formula; symmetry; system; method; remark; result; experiment
Mg4GeSiO8; #156; -; PBE; doubtful: it includes the strain energy of another functional's geometry; E_f -2.47 eV per atom; -
ZrPdSn; #216; biaxially strained by -1.5% in the (111) plane; MACE-MPA-0 (machine-learned potential); -; cell volume per atom 21.4 Å^3/atom; unstrained ZrPdSn (F-43m): volume = 21.05 Å³/atom (diffraction)
AuAsO2; #166; -; LDA (VWN); -; computed Eg (direct) 1.647 eV; -
La2Al3In; #25; under biaxial strain of +2% in the (001) plane, other dimensions fixed; PBEsol; -; computed band-gap energy 0.00 eV; -
Mo4S5Se3; #6; Pm ordering, 35% unlike pairs; LDA; doubtful: it includes the strain energy of another functional's geometry; total energy with respect to the Pm configuration with 50% unlike-atom pairs 5.636 meV/atom; -
BiAs; #194; -; PET-MAD-S 1.6 (machine-learned potential); -; total energy with respect to the R3m structure 132.2 meV/atom; -
ZrTi3VN5; I4mm; -; PBE; -; "mean density of states in a window of roughly ±0.2 eV centred on EF 0.519 states/eV per atom; spin polarization near the Fermi level 12.39 %; largest local magnetic moment (spin contribution) 0.562 μB"; -
MnC2O6; #14; magnetic moments reversed on every other (001) plane; revTPSS; -; computed Eg (direct) 2.338 eV; -
Cu2GaBS4; #82; -; PBEsol; -; computed Eg (direct) 1.826 eV; -
MgPbF6; #123; at p = 1.5 GPa; PBE; -; computed band-gap energy 0.00 eV; -
Mg3SeTe2; Imm2; +2.25% biaxial strain in the (010) plane, other dimensions held; r2SCAN; -; minimum optical phonon frequency ω_min at the Γ point (imaginary modes negative) 58.63 cm^-1; -
Hf4AlN3; P63/mmc; +1.5% biaxial strain in the (0001) plane; revPBE; -; mean density of states in a window of roughly ±0.4 eV centred on EF 0.249 states/eV per atom; -
PbMgSSe; P3m1; -; PET-MAD-S 1.6 (machine-learned potential); -; minimum optical phonon frequency ω_min at the Γ point (imaginary modes negative) -39.84 cm^-1; -
Pd; Fm-3m; at 3 GPa; PBE; -; cell volume per atom 15.2 Å^3/atom; Pd (Fm-3m) at ambient pressure: volume = 14.75 Å³/atom (diffraction)
anatase TiO2; I41/amd; -1% uniaxial strain along [110]; GFN1-xTB (tight binding); -; minimum optical phonon frequency ω_min at the Γ point (imaginary modes negative) -93.68 cm^-1; -
Mn3RhN; #221; at p = 6 GPa; PBE; -; mean density of states in a window of roughly ±0.2 eV centred on EF 1.337 states/eV per atom; -
ZrSiC2; R3m; +2.4% biaxial strain in the (0001) plane; PBEsol; doubtful; "mean high-frequency relative permittivity 13.99; orientationally averaged refractive index in the long-wavelength limit 3.740"; -
AgLiClBr; #156; under biaxial strain of +3% in the (10-10) plane, other dimensions fixed; HSE06@PBE; -; computed Eg (direct) 3.345 eV; -
HfCrN2; #44; -; PET-OMat-S (machine-learned potential); without LO-TO splitting; ω_max(Γ) 647 cm^-1; -
BaCaTiSnO6; I-4; on the lattice of SrCaTiSnO6; revPBE; doubtful; hole effective mass (harmonic mean over directions) 1.500 m0; -
Sr2TiNbO6; P4/mmm; -; rSCAN; -; mean density of states in a window of roughly ±0.2 eV centred on EF 0.203 states/eV per atom; -
rock-salt MgSe; #225; -; r2SCAN; -; E_f -1.46 eV per atom; formation enthalpy = -272 kJ/mol (NaCl type (B1), 298 K)
SiSn; #186; biaxially strained by +0.5% in the (0001) plane; PBE; without LO-TO splitting; ω_max(Γ) 333 cm^-1; -
ScP2S4I; #123; -; AM05; -; computed band-gap energy 0.00 eV; -